- Cu4PtNi2Al (R-3m), at 3 GPa: MACE-MPA-0 (machine-learned potential) volume 12 Å^3/atom
- trigonal In2Ga4N3As3 (P3m1): PET-OMat-S (machine-learned potential) volume 18 Å^3/atom
- tetragonal Cd2ZnTe3 (I-4m2): PET-OMat-S (machine-learned potential) volume 34 Å^3/atom
- orthorhombic Ta2MoCN2 (Amm2): AM05 volume 11 Å^3/atom
- B2AsSb (R3m), +1% uniaxial strain along [0001]: DFT-PBE volume 16 Å^3/atom
- SnSi3CGe3 (Cm), -1.5% biaxial strain in the (010) plane: DFT-PBEsol volume 19 Å^3/atom
- monoclinic ordered AlAs0.8Sb0.2 (Cm): PBE+D3 volume 25 Å^3/atom
- paraelectric hexagonal YMnO3 (P63/mmc), +2% biaxial strain in the (10-10) plane: PET-OMat-S (machine-learned potential) volume 13 Å^3/atom; vs observed: unstrained YMnO3 (P63cm): volume = 12.49 Å³/atom (diffraction)
- cadmium chromium selenide spinel: DFT (LDA) volume 21 Å^3/atom; vs observed: volume = 22.07 Å³/atom (diffraction)
- orthorhombic ZrSiN2 (Pmmn): PET-OMat-S (machine-learned potential) volume 10 Å^3/atom
- hexagonal Sc2TlP3 (P-6m2): MACE-MPA-0 (machine-learned potential) volume 21 Å^3/atom
- tetragonal Cd2HgS3 (I-4m2), -1% biaxial strain in the (001) plane: DFT-r2SCAN volume 26 Å^3/atom
- tetragonal VSi5C6 (P-4m2), +1.5% uniaxial strain along [001]: GFN1-xTB (tight binding) volume 11 Å^3/atom
- monoclinic ordered Mg0.375Zn0.625S (Pm): DFT-r2SCAN volume 21 Å^3/atom
- orthorhombic Hf2ZrNbO8 (Pmm2), -2% biaxial strain in the (001) plane: DFT-PBEsol volume 10 Å^3/atom
- Pd (Fm-3m): GFN1-xTB (tight binding) volume 16 Å^3/atom; vs observed: volume = 14.75 Å³/atom (diffraction)